Sm3Ru4Ge13 (Pm-3n): theory against experiment

Volume
- calculated, r2SCAN: 18.52 Å³/atom
- measured: 18.32 Å³/atom (diffraction)